At the DFT (r2SCAN) level, NaTl2GaF6 (Fm-3m, #225) shows a total (electronic + ionic) dielectric constant of 17.3.

According to DFT (r2SCAN), CaMg2AsN (P4/mmm, #123) has an optical permittivity ε_opt of 10.51, a wavenumber of the softest optical phonon of -83 cm^-1 and an ω_max(Γ) with LO–TO splitting of 562 cm^-1.

At the the Bethe-Salpeter equation (on r2SCAN's bands) level, Rb2CN2 (C2/m) shows an Eb^BSE (lowest singlet exciton) of 0.945 eV, an energy of the first bright exciton relative to the lowest singlet exciton of 653 meV and an energy difference ΔE between the first non-dark singlet state and the lowest singlet state of 234 meV.

At the DFT (r2SCAN) level, orthorhombic samarium manganite shows a cell volume per atom of 11.7 Å3/atom. Experimentally, SmMnO3 (Pnma) has a volume of 11.78 Å³/atom (diffraction).